DFT results

Within r2SCAN+U, copper dichromate (space group C2) is found to have an average volume per atom of 13 Å3/atom.

ordered Mg0.5Hg0.5O (space group R-3m) was studied in G₀W₀@r2SCAN, where its offset of the lowest direct bandgap above the fundamental bandgap in one-shot GW before excitonic corrections equals 0.51 eV.

Within GGA-PBEsol, the AlSb/Ge5Sn3 heterostructure with an anion-first interface and +0.3% strain in Ge5Sn3 is found to have an unsigned barrier strain of 2.28 %.

The (20-1) face of MgRh2Te4 (space group C2/m) was studied in learned potential, on a structure that it relaxed and DFT didn't, where its ΔE_ads of C* (MLFF energy, MLFF-optimised geometry) equals 4.66 eV, its adsorption energy E_ads of CH3 (structure optimized and energy computed with a machine-learning interatomic potential) equals 0.87 eV and its ΔE_ads(C) − ΔE_ads(CH3) (MLIP energies, MLIP-relaxed geometry) equals 3.78 eV.

Within r2SCAN meta-GGA, Si: the Si(001) surface with 1 Cl, 2 F and 1 H added, structure ef3617 is found to have an energy relative to the initial configuration of -3.31 eV.

The (110) face of Ho2IrPt (space group P4/mmm) was studied in RPBE, where its dissociative adsorption barrier of gas-phase N2 (RPBE) equals 1.09 eV, its DFT-RPBE N2 dissociation barrier relative to the adsorbed molecule equals 1.24 eV, its ETS for N2 dissociation in RPBE equals 1.09 eV, its RPBE molecular adsorption energy of N2 equals -0.15 eV and its RPBE energy of N2 fragments coadsorbed on neighboring sites equals -0.39 eV.

UTaO5F (space group P-1) (orbitals: F O Ta U) was studied in r2SCAN+rVV10, where its calculated smallest direct bandgap minus fundamental bandgap of an isolated layer equals 0.00 eV, its depth of the highest occupied state below the vacuum level in an isolated layer equals 9.14 eV, its vacuum potential step across an isolated monolayer equals 0.00 eV, its calculated bulk-to-monolayer band-gap widening equals 0.01 eV and its net magnetic moment per unit area of a freestanding monolayer equals 0 μB per nm².

Within r2SCAN+rVV10, barium metaniobate (space group Pbam) is found to have an E_form of -3.2 eV per atom.

Within GGA-PBE, the (100) face of Lu2Y2ON3 (space group P4/mmm) is found to have a specific surface energy of 1.1 J m⁻².

Within GGA-PBE, Ti Σ7(21-30) grain boundary with Re and Ru solutes is found to have an EGB of -0.441 J m⁻², a W_sep of 3.72 J m⁻², a grain boundary segregation energy of -1.21 eV per solute and a ΔE_seg of the most weakly bound solute of -1.40 eV.

Within GGA-PBEsol, Ti4Ga2C3 (space group R-3m) is found to have a magnetization M of 0.0 μB per atom.

BaZrN2 (space group P4/nmm) was studied in r2SCAN, with faces that PET-OMat relaxed and DFT didn't, where its energy of formation for a particle size of 5 nm, from surface slabs optimised solely by an ML potential equals -1.415 eV per atom.

Within r2SCAN meta-GGA, the (10-12) face of Ga4As (space group P-3m1) is found to have a specific surface energy of 0.1 J m⁻².

The (11-21) face of NbAu2 (space group P6/mmm) was studied in r2SCAN meta-GGA, where its specific surface energy equals 1.9 J m⁻².

Within r2SCAN meta-GGA, TlIF4 (space group P4/m) is found to have an effective mass of electrons of 0.93 m_e.

The (100) face of ThRu (space group Pm-3m) was studied in r2SCAN+rVV10, where its work function Φ equals 3.8 eV.

Within HSE (33% exact exchange) defect energies with mass action, CuGaSe2, doped with 10^19 cm⁻³ Mg, grown at 950 °C with anion share 1 and copper share 0.27 is found to have a decimal logarithm of the hole number density per cubic centimetre of 19.74 and a μ − μ_sat of -0.639 eV.

Within VASP (PBEsol with hybrid band edges), WS2 grown at 900 °C (anion share 0) with Ta at a doping level of 10^19.5 cm⁻³ is found to have a decimal logarithm of the hole number density per cubic centimetre of 18.14 and a μ − μ_sat of -0.615 eV.

The (001) surface of LuFe2Si2 (space group I4/mmm) was studied in RPBE (remark: on (001), nearest to Lu and Si), where its dissociative adsorption barrier of gas-phase NH3 (RPBE) equals 0.02 eV, its DFT-RPBE NH3 dissociation barrier relative to the adsorbed molecule equals 0.75 eV, its ETS for NH3 dissociation in RPBE equals 0.02 eV and its RPBE energy of NH3 fragments coadsorbed on neighboring sites equals -0.66 eV.

Within r2SCAN+rVV10, Zn3S2F2 (space group P4_2/nmc) is found to have a ρ of 4.52 g/cm3, an energy above the lowest-energy combination of other phases of 53 meV atom⁻¹ and a cohesive energy per atom of 3.48 eV per atom.

U2W3Si4 (space group P2_1/c) was studied in r2SCAN meta-GGA, where its calculated band gap Eg equals 0.0 eV.

Within r2SCAN (on a learned potential's structures, which DFT didn't relax again where its forces were small, with any size correction from that potential's own relaxations), MgCoAlO4 (space group Imma) (ion: Mg, by: vacancy, directions: 3) is found to have an Em (Mg vacancy, 3D) of 1.07 eV.

CsLiCl2 (space group P4/nmm) was studied in r2SCAN+rVV10, where its E_form equals -2.2 eV per atom.

Within r2SCAN meta-GGA, Na3AuS2 (space group R-3c) is found to have an average volume per atom of 23 Å3/atom. In experiments on it, the volume is 23.31 Å³/atom (diffraction).